compound & space group & system & lab value & theory & calculated E_gap [eV] \\
\hline
hexagonal GaTi₄C₂Se & P-6m2 & - & - & HSE06 & 0.00 \\
rhombohedral AuLiH₂ & R-3m & -1% [11-20] uniaxial strain & - & HSE06 & 0.88 \\
rhombohedral Sn₂Ge₂SSe₃ & R3m & -0.75% [11-20] uniaxial strain & - & HSE06 & 0.33 \\
Ir2SbAsSe2 & P21 & -2.25% uniaxial strain along [001], other dimensions held & - & HSE06 & 1.79 \\
cubic spinel Ge₃N₄ & - & at 5 gigapascals & - & HSE06 & 3.52 \\
K2TlGaSe6 & Cm & - & - & B1WC & 0.83 \\
monoclinic Cu₃Si₂ & C2/m & - & - & HISS+SOC & 0.00 \\
wurtzite ZnTe & - & +2.4% equibiaxial strain in (0001) & ZnTe (P63mc): band gap = 2.3 eV (nanostructure, micro-photoluminescence of single nanowires at room temperature) & r2SCAN & 1.63 \\